Computed values

defect chalcopyrite HgAl2Te4 was studied in SCAN (remark: doubtful: it includes the strain energy of another functional's geometry), where its formation energy equals -0.44 eV per atom. Ti2RuAl (Fm-3m, cubic) was studied in PBEsol, where its formation energy equals -0.44 eV per atom. PtCu3 (Pmmm, orthorhombic) was studied in r2SCAN, where its formation energy equals -0.12 eV per atom. In experiments on PtCu3 (Pm-3m), the formation enthalpy is -43.2 kJ/mol, or -0.112 eV per atom. Within PBEsol, InGa2AlAs4 (P-42m, tetragonal) is found to have a formation energy of -0.30 eV per atom. Within rSCAN, CaZnSe2 (P3m1, trigonal) is found to have a formation energy of -1.31 eV per atom. Al3As2Sb (I-4m2, tetragonal) was studied in PBEsol, where its formation energy equals -0.30 eV per atom. Within LDA, TaVC2 (P-6m2) is found to have a formation energy of -0.16 eV per atom. Within r2SCAN, HfZrNb2N4 (I-4m2, tetragonal) is found to have a formation energy of -1.51 eV per atom. Within rVV10, ZrIn (P4/nmm, tetragonal) is found to have a formation energy of -0.07 eV per atom. Within PBEsol, SrAg2Ge2 (I4/mmm, tetragonal) is found to have a formation energy of -0.38 eV per atom. Within r2SCAN, HfWRuC (P-6m2, hexagonal) is found to have a formation energy of -0.31 eV per atom. Within PBEsol, BPS4 (I-4, tetragonal) is found to have a formation energy of -0.33 eV per atom.